First-principles data

[vdW-DF2] CsCl-type HfRu: lattice constant a = 3.311 Å [measured: a = 3.225 Å (diffraction)]